Calculated properties

compound	space group	system	functional	volume [Å^3/atom]	observed
ferrous chloride	R3̄m	-	LDA	18.2	volume 21.91 Å³/atom (diffraction)
Sc2InGa3N6	Pm	+1.5% biaxial strain in the (010) plane	PET-OMat-S (machine-learned potential)	11.2	-
TiVO₄	Cmmm	-0.5% biaxial strain in the (010) plane	PET-OMat-S (machine-learned potential)	10.4	-
Ru₄IrCu₃Al₆	Amm2	+1.5% biaxial strain in the (001) plane	PET-MAD-S 1.6 (machine-learned potential)	13.4	-
sodium bismuth titanate	C2/m	-	MACE-MPA-0 (machine-learned potential)	15.9	-
Al₅P₂As₃	Imm2	-	r²SCAN	21.9	-
Rb₂AgCrF₆	Fm3̄m	-1% uniaxial strain along [110]	PBE	16.8	-
Ba₂CrMnO₆	P3̄m1	+1% biaxial strain in the (0001) plane	PBE	14.1	-
AlTaP₂Cl₂	P2/m	-	PBE	19.6	-
Pd₂GeSi	Pmn2₁	+2% biaxial strain in the (100) plane	PET-OMat-S (machine-learned potential)	15.9	-
BaCaCu₂O₄	Amm2	-	PBE	15.3	-
Mo₅MnRu₁₀B₄	P4/m	-	PBE	12.8	-
AgAuReCl₆	R3	-	rev-vdW-DF2	22.9	-
CaCu5-type SrCu5	P6/mmm	+3% biaxial strain in the (0001) plane	AM05	15.9	unstrained SrCu5 (P6/mmm): volume 16.21 Å³/atom (diffraction)
hexagonal-diamond germanium	-	-	CHGNet 0.3.0 (machine-learned potential)	23.8	Ge (Fd-3m): volume 22.63 Å³/atom (diffraction)
Zn₂STe	Cm	-	PBEsol	23.4	-